Simulation summary

orthorhombic perovskite scandium chromite
functional: Boltzmann equation in r2SCAN
remark: without scattering by spins
ratio of maximum to minimum directional lattice thermal conductivity at 300 K from the Boltzmann transport equation with the r2SCAN functional: 1.33
minimum over directions of the lattice thermal conductivity κ_l at 300 K from r2SCAN Boltzmann transport: 5.38 W/(m·K)
average lattice thermal conductivity at 300 K from the Boltzmann transport equation with r2SCAN: 6.20 W/(m·K)

YCo5 (P6/mmm), (11-21) surface
functional: r2SCAN meta-GGA
surface energy per unit area: 2.03 J/m²

TiAu2 (I4/mmm)
functional: Meep, on r2SCAN
WGP extinction ratio at 365 nm: 27.3 dB
optical transmission through the wire-grid polarizer (WGP) at 365 nm: 66 %

lanthanum tritelluride (LaTe3) (Cmcm)
functional: r2SCAN meta-GGA
volume per atom: 33.3 Å^3/atom

Be4Te3S (P-4m2)
functional: Boltzmann equation in r2SCAN+rVV10
relative coherence contribution to the lattice thermal conductivity at 300 K (dispersion-corrected r2SCAN): 0.24 %
ratio of maximum to minimum directional lattice thermal conductivity at 300 K from the Boltzmann transport equation with the r2SCAN functional: 1.59
minimum over directions of the lattice thermal conductivity κ_l at 300 K from r2SCAN Boltzmann transport: 22.21 W/(m·K)
r2SCAN+vdW average phonon linewidth-to-frequency ratio at 300 K: 0.7 %
average lattice thermal conductivity at 300 K from the Boltzmann transport equation with r2SCAN: 30.97 W/(m·K)

SrCu2O2 (I4_1/amd), temperature: 300, mass of: Sr, mass: 137.3
functional: Boltzmann equation in the hybrid HSE06, with Sr's mass set to 137.3
κ_C/(κ_P + κ_C) at T = 300 K (phonon BTE, HSE06, mass substitution on one element): 16.66 %
4ph share of the total scattering rate of heat-carrying phonons at 300 K (HSE06 phonon BTE, mass substitution on one element): 19.2 %
κ_L-weighted median phonon MFP at 300 K (HSE06 BTE, one element's atomic mass modified): 9.9 nm
a-axis lattice thermal conductivity at 300 K (BTE, HSE06, atomic mass of one element modified): 1.91 W/(m·K)
BTE-calculated LTC along the b axis at 300 K using the HSE06 hybrid functional with one element assigned a different mass: 1.91 W/(m·K)
κ_ph parallel to c at 300 K from the Peierls–Boltzmann equation at the HSE06 level, with one element assigned a different mass: 1.94 W/(m·K)

Ge2TeSe (R-3m), (10-14) slab
functional: r2SCAN meta-GGA
E_vac − E_VBM: 4.46 eV

YHf3N4 (Cmmm)
functional: r2SCAN meta-GGA
theoretical density: 11.58 g/cc
energy above the convex hull of competing phases: 40 meV/atom
cohesive energy (E_coh): 7.20 eV atom⁻¹
D(E_F): 0.26 per eV per atom

CuIn2AsTe2 (I-4m2)
functional: r2SCAN meta-GGA
r2SCAN high-frequency relative permittivity: 13.64

KNd3Te4 (P6_3/mmc)
functional: r2SCAN+rVV10
remark: 4f levels left out
calculated band gap: 0.00 eV

Li6NBr3 (P21/c)
functional: r2SCAN meta-GGA
volume per atom: 17.7 Å^3/atom
observed: Li6NBr3 (Fm-3m): volume 17.59 Å³/atom (diffraction)

Zn2Si2As3P (C2)
functional: TASK
calculated offset of the lowest direct gap above the band gap from the TASK meta-GGA: 0.02 eV

LuZrGe4 (Amm2), (102) slab
functional: r2SCAN meta-GGA
surface energy per unit area: 1.15 J/m²

Pd3AgBi (P2_1/m), (010) slab
functional: DFT (PBEsol)
E_vac − E_F: 4.71 eV

Sr2YAg5Se6 (C2/m)
functional: r2SCAN meta-GGA
E_f: -1.15 eV atom⁻¹

Ba2PdSn6 (Amm2), (102) slab
functional: r2SCAN meta-GGA
surface energy per unit area: 0.51 J/m²